| formula | space group | case | functional | result |
|---|---|---|---|---|
| Al2WO6 | P42/mnm | - | HSE06 | cell volume per atom 9.6 Å^3/atom |
| cristobalite-type PON | I212121 | - | r2SCAN | calculated E_gap 5.81 eV |
| Sr23HgSi8O40 | P4 | - | r2SCAN | enthalpy of formation -3.14 eV/atom |
| Ca7PbTe8F48 | R3m | - | r2SCAN0 | net spin moment 0.00 μB per atom |
| Sr3Al(BO3)3 | R-3 | - | r2SCAN | enthalpy of formation -3.08 eV/atom |
| TiTaCN | P63mc | (10-10) surface | r2SCAN | electron work function 3.78 eV |
| Cu2Mo2O7 | P-1 | - | r2SCAN+U | enthalpy of formation -1.54 eV/atom |
| Np4CN3 | Pm-3m | - | r2SCAN | cell volume per atom 15.6 Å^3/atom |
| MnCu4Sn | F-43m | - | r2SCAN | shear modulus 63 GPa; modulus of elasticity 162 GPa |
| Pd11Au2Hg2InSb2 | Cmmm | - | r2SCAN | enthalpy of formation -0.32 eV/atom |
| wurtzite SiC | - | - | G0W0@r2SCAN | calculated direct QP gap (G₀W₀+SOC) 5.40 eV; calculated E_g,dir − E_g (G0W0+SOC) 1.89 eV |
| BaLaNi4In4 | P2/m | (100) surface | r2SCAN | r2SCAN energy change on adsorption of CO without dissociation -1.65 eV |
| K8Mg7InOF23 | P4mm | - | r2SCAN+rVV10 | energy gain upon hole self-trapping 1.42 eV; self-trapped hole level depth 2.91 eV |
| Li3Sr5Ag2Te5F5 | P2/c | - | HSE06 | calculated E_gap 3.01 eV |
| HfW2O6 | Pbcn | - | r2SCAN | net spin moment 0.00 μB per atom |
| BaY2AlO4N | I4/mcm | - | an estimate of Ce³⁺'s light (PBEsol ΔSCF and a learned potential's force constants) | Ce(III) luminescence Stokes shift (est.) 0.40 eV; estimated spectral width of each of the two luminescence bands of trivalent cerium at room temperature 264 meV |